DFT results

Mg13Mn [C2/m]; PET-OMat-S (machine-learned potential) (remark: not the ground state); E_f 0.1 eV per atom
trigonal CdZn5O6 [P31m], Va_{O}[0] defect (site 3 of 3), simulation box of 36 atoms; r²SCAN; average outward relaxation of the first-neighbor shell around the defect -0.143 Å; maximum atomic displacement in the host lattice 0.519 Å
hexagonal ZrCoC [P-62m], (10-10)-oriented surface, 10.3 Å thick layer; r²SCAN; average nearest-neighbor distance ⟨dNN⟩ 2.221 Å; film thickness (nucleus to nucleus) 9.481 Å; shortest interatomic contact 2.085 Å
trigonal Fe2Co [P-3m1], (10-10)-oriented surface, 3.4 Å thick layer; PBEsol+DMFT; long-time d-shell moment in the paramagnet (maximum over sites) 2.690 Bohr magnetons; largest equal-time local magnetic moment of any d shell 2.860 Bohr magnetons
rhombohedral Ag4Sn2Se5 [R-3m]; r²SCAN; unit cell dimension a 4.189 Å; lattice parameter c 54.87 Å; theoretical density 6.354 g/cm^3; average nearest-neighbor distance ⟨dNN⟩ 2.700 Å; shortest interatomic contact 2.549 Å
AuZn2Ga, film with its surfaces parallel to the (110) planes, ca. 7 Å thick, outermost gold exchanged for hafnium; HSE; electronic density of states near the Fermi level (within about 0.2 eV) 0.400 states/eV per atom
orthorhombic BaPd2Cd [Pmmn]; HSE; electronic density of states near the Fermi level (within about 0.4 eV) 0.328 states/eV per atom
tetragonal YbNbO4 [I41/amd]; r²SCAN; Hill-averaged shear modulus GH 37.91 GPa; Young's modulus (Voigt–Reuss–Hill average) 104.9 GPa; single-crystal elastic constant C11 258.8 GPa; single-crystal elastic constant C12 89.89 GPa; single-crystal elastic constant C13 93.59 GPa; single-crystal elastic constant C33 279.5 GPa
rhombohedral Pb2CdSnTe4 [R3m]; r²SCAN; CBM effective mass 0.14 m₀
RbNaCuAs [Ama2]; GGA-PBEsol; transverse elastic wave velocity in the polycrystal 1.178 km/s; Debye temperature derived from elastic moduli 133.9 K
Zn3SSe2 [I-4m2], (100) surface, 5.9 Å film; HSE; calculated smallest valence-to-conduction band gap at the same k-point 3.026 eV
tetragonal Al2SiTe [I-42d], (110)-oriented surface, 18.9 Å thick layer; optB88-vdW; electron affinity χ 4.3 eV
orthorhombic BaSrZnP2 [Cmc21], (100)-oriented surface, 8.5 Å thick layer; sX-LDA; calculated smallest valence-to-conduction band gap at the same k-point 0.860 eV
orthorhombic CuAsSe [Pnma], Va_{Cu}[0] defect, simulation box of 24 atoms; r²SCAN; average outward relaxation of the first-neighbor shell around the defect -0.085 Å; maximum atomic displacement in the host lattice 0.127 Å
monoclinic PdPtAs4 [P21/c]; optB88-vdW (remark: doubtful: it includes the strain energy of another functional's geometry); E_f -0.3 eV per atom
monoclinic La3Pd4Ge4 [C2/m], As_{Ge} defect (5-fold site), site fraction 1/12; rev-vdW-DF2; electronic density of states near the Fermi level (within about 0.4 eV) 0.644 states/eV per atom
Sb6SSe3Te5 [Cm], sheet, 2 layers; HSE06+D3; average nearest-neighbor distance ⟨dNN⟩ 2.800 Å; vertical distance between the top and bottom atoms 17.45 Å; average interlayer spacing 10.12 Å
orthorhombic Au6Ag5Ge [Immm], (001)-oriented surface, 18.3 Å thick layer; r2SCAN+SOC (remark: doubtful: it includes the strain energy of another functional's geometry); surface formation energy 1.1 J/m^2
CaPd2Sn, film with its surfaces parallel to the (001) planes, slab thickness of about 11 Å, indexed in the ordered cell, Ca atoms nearest the surface replaced with Mg; r²SCAN; electronic density of states near the Fermi level (within about 0.2 eV) 0.396 states/eV per atom
D024 TiPt3, Zn_{Pt} defect (site 2 of 2), site fraction 1/24; LDA; electronic density of states near the Fermi level (within about 0.4 eV) 0.611 states/eV per atom
monoclinic Cu2Al2SSe3 [C2]; HSE; calculated width of the largest electronic gap close to EF 2.459 eV; calculated HOMO-LUMO gap 2.459 eV
A15 Zr3Au; r²SCAN; electronic density of states near the Fermi level (within about 0.4 eV) 0.945 states/eV per atom
trigonal RbSnInCl6 [P312], (11-20)-oriented surface, 10.6 Å thick layer; HISS; ionization energy 7.7 eV
tetragonal Cs2RhF4Cl2 [I4/mmm], (100)-oriented surface, 10.4 Å thick layer; GGA-PBEsol; vacuum work function 6.2 eV
W9Sn2Pt16 [C2/m], middle pair; HSE (remark: doubtful: it includes the strain energy of another functional's geometry); pair interaction energy (negative = attractive) 0.106 eV
tetragonal ordered Hf0.5Ti0.5N [I41/amd], (001)-oriented surface, 4.4 Å thick layer; PBEsol+DMFT; long-time d-shell moment in the paramagnet (maximum over sites) 0.144 Bohr magnetons; largest equal-time local magnetic moment of any d shell 1.468 Bohr magnetons; quasiparticle mass renormalisation 1.155
monoclinic Hg2TeBr3 [P21/c]; r2SCAN+rVV10; calculated width of the largest electronic gap close to EF 2.148 eV; calculated HOMO-LUMO gap 2.148 eV; vs expt.: band gap 2.03 eV (optical absorption edge)
cubic HoOH [F-43m], (110)-oriented surface, 5.5 Å thick layer; SevenNet-l3i5+D3(BJ) (machine-learned potential); surface formation energy 1.2 J/m^2
orthorhombic CoCrP2 [Pmc21], (110)-oriented surface, 8.2 Å thick layer; GGA-PBEsol; electronic density of states near the Fermi level (within about 0.2 eV) 0.832 states/eV per atom; spin polarisation near the Fermi level 15.84 %; largest local magnetic moment (spin contribution) 1.152 Bohr magnetons
monoclinic ordered Pt3Si0.5Ge0.5 [Cm]; GGA-PBEsol; V/N 15 Å^3/atom
BaPtTeO6 [P312]; GGA-PBEsol; wavenumber of the lowest-lying optical phonon at the Brillouin zone centre (negative if imaginary) 90.00 cm^-1
tetragonal Fr2WOCl5 [I4mm], (100)-oriented surface, 7.1 Å thick layer; r²SCAN; surface formation energy 0.1 J/m^2